Simulation summary

- B2 CdY: PBEsol (remark: without LO-TO splitting) highest zone-center phonon frequency 130 cm⁻¹
- ordered Ga0.5Al0.5P0.75As0.25 (Amm2), -1.2% uniaxial strain along [010]: PBE (remark: without LO-TO splitting) highest zone-center phonon frequency 428 cm⁻¹
- ordered Ge0.25Si0.75 (P3m1): PBEsol (remark: without LO-TO splitting) highest zone-center phonon frequency 489 cm⁻¹ [observed: Ge0.25Si0.75 (diamond-type random alloy, Fd-3m): highest zone-centre phonon = 502 cm⁻¹ (film, 300 K, Raman scattering)]
- ordered PbS0.5Se0.5 (R-3m), +1.5% biaxial strain in the (0001) plane: PET-MAD-S 1.6 (machine-learned potential) (remark: without LO-TO splitting) highest zone-center phonon frequency 186 cm⁻¹
- GaAl2As3 (I-4m2), +2% uniaxial strain along [001]: PBE+D3(BJ) (remark: without LO-TO splitting) highest zone-center phonon frequency 390 cm⁻¹
- MoSSe, two-dimensional (2D) nanosheet, +2% biaxial strain in its plane: PET-OMAD-S (machine-learned potential) (remark: without LO-TO splitting) highest zone-center phonon frequency 422 cm⁻¹
- rutile TiO2 (P4_2/mnm), +5.4% shear strain between [110] and [001]: PET-OMAD-S+D3(BJ) (machine-learned potential) (remark: without LO-TO splitting) highest zone-center phonon frequency 802 cm⁻¹ [observed: unstrained TiO2 (rutile, P42/mnm): highest zone-centre phonon = 826 cm⁻¹ (B2g, highest Raman-active mode)]
- HgMgSeTe (R3m): PBE (remark: without LO-TO splitting) highest zone-center phonon frequency 232 cm⁻¹
- Bi2O2Se (I4/mmm): PBEsol (remark: without LO-TO splitting) highest zone-center phonon frequency 440 cm⁻¹
- HfSSe (P3m1), +1.5% biaxial strain in the (0001) plane: LDA (remark: without LO-TO splitting) highest zone-center phonon frequency 294 cm⁻¹
- AlN (Fm-3m): PET-OMat-S (machine-learned potential) (remark: without LO-TO splitting) highest zone-center phonon frequency 410 cm⁻¹ [observed: AlN (F-43m): highest zone-centre phonon = 646 cm⁻¹ (film, infrared spectroscopic ellipsometry)]
- LiPbP (P42/mmc): r2SCAN (remark: without LO-TO splitting) highest zone-center phonon frequency 589 cm⁻¹
- ordered Ba0.5Sr0.5Hf0.5Ti0.5O3 (F-43m): PBE (remark: without LO-TO splitting) highest zone-center phonon frequency 785 cm⁻¹
- HfPtS2Se2 (Pm), +4.5% shear strain between [010] and [100]: PET-OMat-S+D3(BJ) (machine-learned potential) (remark: without LO-TO splitting) highest zone-center phonon frequency 328 cm⁻¹
- α-CsCl (Pm-3m), -0.75% biaxial strain in the (110) plane: PBE (remark: without LO-TO splitting) highest zone-center phonon frequency 82 cm⁻¹ [observed: CsCl (Pm-3m): highest zone-centre phonon = 101 cm⁻¹ (film, far-infrared transmission)]
- Mo3ReS8 (P-6m2): GFN1-xTB (tight binding) (remark: doubtful: it relaxed to a cell whose proportions differ from the given one's by over 8%; without LO-TO splitting) highest zone-center phonon frequency 403 cm⁻¹